Computed values

Compound  Space group  Case  measured  Theory  Remark  Result
Li$_5$GeP$_3$  #15  -  -  PET-OMat-S (machine-learned potential)  -  cell volume per atom 16.7 Å³ per atom
wurtzite AlP  P63mc  -  AlP (zincblende, F-43m): density = 2.42 g/cm³ (298 K)  r²SCAN  -  ρ$_{calc}$ 2.348 g/cm3; mean nearest-neighbour distance 2.367 Å; cell parameter a 3.862 Å; lattice parameter c 6.346 Å; average Al-site bond length (4 nearest neighbors) 2.370 Å
ordered CdS$_{0.5}$Se$_{0.5}$  #156  -  -  PET-MAD-S 1.6 (machine-learned potential)  without LO-TO splitting  ω$_{max}$(Γ) 291 cm^-1
Zr$_2$AlN MAX phase  -  +2.4% equibiaxial strain in (0001)  -  PET-MAD-S 1.6 (machine-learned potential)  -  cell volume per atom 17.0 Å³ per atom
CaZn$_3$O$_4$  #38  -2% equibiaxial strain in (010)  -  r²SCAN  -  hole effective mass m$_h$* harmonically averaged over directions 0.844 m_0; elastic strain energy 6.734 meV per atom; average of the two in-plane principal stresses (tension taken as positive) -3.907 GPa
ordered CsPbBr$_{1.5}$I$_{1.5}$  #47  pressure: 0.5 GPa  CsPbBr1.5I1.5 (alloy, Pnma): band gap = 2.17 eV (film, 295 K, optical absorption)  r²SCAN  -  computed E$_g$^dir 1.549 eV
YLuAl₂O₆  #14  -  -  SevenNet-l3i5 (machine-learned potential)  -  formation enthalpy -3.13 eV atom⁻¹
cristobalite-type GeO$_2$  #92  -  GeO2 (P42/mnm): volume = 9.23 Å³/atom (diffraction)  LDA  -  cell volume per atom 12.9 Å³ per atom
Cu3Au-type PtNi$_3$  -  -  -  GGA-PBEsol  -  formation enthalpy -0.06 eV atom⁻¹
LiMnO2  P2/c  +1.5% shear strain between [001] and [010]  -  GGA-PBE  -  magnetic moment per atom 0.00 Bohr magnetons per atom
ordered Mg$_{0.125}$Cd$_{0.375}$Zn$_{0.5}$O  #156  -  -  revPBE+D3(BJ)  -  computed E$_g$^dir 0.591 eV
Fe$_3$Sn  #225  -  -  PET-OMat-S (machine-learned potential)  -  formation enthalpy 0.08 eV atom⁻¹
ordered Ba$_{0.5}$Sr$_{0.5}$ZrO$_3$  #38  -  -  LDA  -  hole effective mass m$_h$* harmonically averaged over directions 1.276 m_0
WPtPd2Si4  Pm  on the lattice of CoPtPd2Si4  -  GGA-PBE  -  DOS near E$_F$ (about ±0.2 eV) 0.423 states/eV per atom
ordered PtNiGe$_{0.5}$Si$_{1.5}$  #6  [001] axis strained uniaxially by +3.6%  -  GGA-PBE  -  cell parameter a 5.426 Å; lattice parameter b 3.444 Å; lattice parameter c 6.131 Å; ρ$_{calc}$ 9.631 g/cm3; mean nearest-neighbour distance 2.380 Å; shortest Ni–neighbor distance in the first coordination shell 2.319 Å
Ta2VMn  P2/m  +1% biaxial strain in the (001) plane  -  GGA-PBE  -  cell volume per atom 15.4 Å³ per atom